DFT results

- trigonal AuGaTe2 [P3m1, trigonal], Zn(Ga) defect, with 11.1% zinc: PBE a-axis lattice constant 4.493 angstrom, unit-cell edge length c 7.262 angstrom, avg. dopant–NN distance (4 neighbors) 2.759 angstrom, per-atom volume change ΔV/V0 -0.805 %
- PbSn5O6 [P4mm]: rev-vdW-DF2 a-axis lattice constant 3.871 angstrom, unit-cell edge length c 14.72 angstrom
- monoclinic SnPtSe4 [P2/m, monoclinic]: PBE+D3(BJ) a-axis lattice constant 5.354 angstrom, cell length b 3.823 angstrom, unit-cell edge length c 6.589 angstrom, density 7.754 g cm⁻³, mean distance to the closest neighbouring atom 2.567 angstrom, interaxial angle β in the conventional cell 90.94 degrees
- 2H-CuAlO2 [P63/mmc], Hg substituting for Al, under -1% of biaxial strain in the (0001) plane, 1 in 8: PBEsol a-axis lattice constant 2.821 angstrom, unit-cell edge length c 11.49 angstrom, avg. dopant–NN distance (6 neighbors) 2.143 angstrom, per-atom volume change ΔV/V0 1.481 %
- monoclinic ordered W0.5Mo0.5O3 [P21/m, monoclinic], N(O) defect (site 6 of 6), with 8.33% nitrogen: rev-vdW-DF2 a-axis lattice constant 3.875 angstrom, cell length b 3.745 angstrom, unit-cell edge length c 14.18 angstrom, avg. dopant–NN distance (2 neighbors) 1.962 angstrom, per-atom volume change ΔV/V0 0.854 %
- trigonal ordered W0.5Mo0.5Al5 [P312, trigonal], Ga(Al) defect (site 2 of 5), sublattice concentration 1/30: PBE a-axis lattice constant 4.916 angstrom, unit-cell edge length c 8.882 angstrom, avg. dopant–NN distance (12 neighbors) 2.812 angstrom, per-atom volume change ΔV/V0 0.158 %
- monoclinic Ag2CuSn [P21/m, monoclinic]: PBE a-axis lattice constant 4.971 angstrom, cell length b 4.635 angstrom, unit-cell edge length c 6.204 angstrom, density 9.247 g cm⁻³, mean distance to the closest neighbouring atom 2.792 angstrom, interaxial angle β in the conventional cell 90.22 degrees
- hexagonal KCaCO3F [P-6m2, hexagonal]: PBE a-axis lattice constant 5.165 angstrom, unit-cell edge length c 4.509 angstrom, density 2.522 g cm⁻³, mean distance to the closest neighbouring atom 1.788 angstrom, closest atom–atom distance 1.299 angstrom [experiment: a = 5.101, c = 4.455 Å (295 K, diffraction)]
- trigonal Ga2AlBAs4 [P3m1, trigonal], Ge(Al) defect, sublattice concentration 1/9: PBEsol a-axis lattice constant 3.844 angstrom, unit-cell edge length c 12.77 angstrom, avg. dopant–NN distance (4 neighbors) 2.442 angstrom, per-atom volume change ΔV/V0 0.165 %
- monoclinic In8TeSeS6 [Cm, monoclinic], Sn(In) defect (site 2 of 6), with 12.5% tin: PBE a-axis lattice constant 9.324 angstrom, cell length b 8.186 angstrom, unit-cell edge length c 12.14 angstrom, avg. dopant–NN distance (4 neighbors) 2.854 angstrom, per-atom volume change ΔV/V0 -3.980 %
- monoclinic ordered Cd0.5Hg0.5S [Cm, monoclinic]: PBEsol a-axis lattice constant 15.29 angstrom, cell length b 4.152 angstrom, unit-cell edge length c 7.170 angstrom, interaxial angle β in the conventional cell 117.8 degrees
- monoclinic CaMgC2N4 [C2/m, monoclinic], Na(Ca) defect, sublattice concentration 1/4: PBEsol a-axis lattice constant 9.874 angstrom, cell length b 3.401 angstrom, unit-cell edge length c 6.037 angstrom, avg. dopant–NN distance (6 neighbors) 2.460 angstrom, per-atom volume change ΔV/V0 -0.543 %
- Nb3CN2 [Immm]: PBE a-axis lattice constant 3.132 angstrom, cell length b 4.423 angstrom, unit-cell edge length c 9.525 angstrom, density 8.023 g cm⁻³, mean distance to the closest neighbouring atom 2.187 angstrom, closest atom–atom distance 2.159 angstrom
- monoclinic PtPdTe4 [P21/c, monoclinic]: PBEsol a-axis lattice constant 6.597 angstrom, cell length b 6.587 angstrom, unit-cell edge length c 6.567 angstrom, density 9.449 g cm⁻³, mean distance to the closest neighbouring atom 2.705 angstrom, interaxial angle β in the conventional cell 90.84 degrees
- trigonal LuSc2N3 [P-3m1, trigonal]: PBEsol a-axis lattice constant 3.219 angstrom, unit-cell edge length c 7.878 angstrom
- W4SSe7 [Pm], I substituting for Se (site 2 of 7), 1 in 14: r2SCAN+D3(BJ) a-axis lattice constant 5.691 angstrom, cell length b 3.287 angstrom, unit-cell edge length c 13.13 angstrom, avg. dopant–NN distance (3 neighbors) 2.789 angstrom, per-atom volume change ΔV/V0 1.309 %
- γ-Y2Si2O7 [P21/c], Zr substituting for Y, 25% Zr: PBEsol a-axis lattice constant 4.689 angstrom, cell length b 10.73 angstrom, unit-cell edge length c 5.550 angstrom, avg. dopant–NN distance (6 neighbors) 2.191 angstrom, per-atom volume change ΔV/V0 -1.491 %
- monoclinic Hg2ZnTe3 [C2, monoclinic], In(Hg) defect, sublattice concentration 1/8: PBE a-axis lattice constant 7.556 angstrom, cell length b 4.725 angstrom, unit-cell edge length c 10.47 angstrom, avg. dopant–NN distance (2 neighbors) 2.901 angstrom, per-atom volume change ΔV/V0 -1.384 %
- cubic Ti4C3N [Pm-3m, cubic], Zr(Ti) defect (next to 4 C and 2 N), sublattice concentration 1/16: PBEsol a-axis lattice constant 4.298 angstrom, avg. dopant–NN distance (6 neighbors) 2.208 angstrom, per-atom volume change ΔV/V0 1.923 %
- zinc-blende ZnSe [F-43m]: PBE a-axis lattice constant 5.733 angstrom, density 5.089 g cm⁻³, mean distance to the closest neighbouring atom 2.482 angstrom, closest atom–atom distance 2.482 angstrom [experiment: a = 5.667 Å (zinc blende, 300 K), density 5.26 g/cm³ (300 K)]
- MgZn2O3 [Cm]: PBEsol a-axis lattice constant 11.77 angstrom, cell length b 3.260 angstrom, unit-cell edge length c 7.652 angstrom
- tetragonal RuCoSi2 [P4/mmm, tetragonal]: PBE a-axis lattice constant 2.903 angstrom, unit-cell edge length c 5.572 angstrom, density 7.643 g cm⁻³, mean distance to the closest neighbouring atom 2.457 angstrom, closest atom–atom distance 2.431 angstrom
- monoclinic ordered Ga1.5Al0.5O3 [Cm, monoclinic]: PBEsol a-axis lattice constant 12.20 angstrom, cell length b 3.025 angstrom, unit-cell edge length c 5.768 angstrom, interaxial angle β in the conventional cell 103.6 degrees
- CuAu-ordered GaAlN2 [P-4m2], Mg substituting for Al, 1 in 8: PBE a-axis lattice constant 3.184 angstrom, unit-cell edge length c 4.480 angstrom, avg. dopant–NN distance (4 neighbors) 2.057 angstrom, per-atom volume change ΔV/V0 1.446 %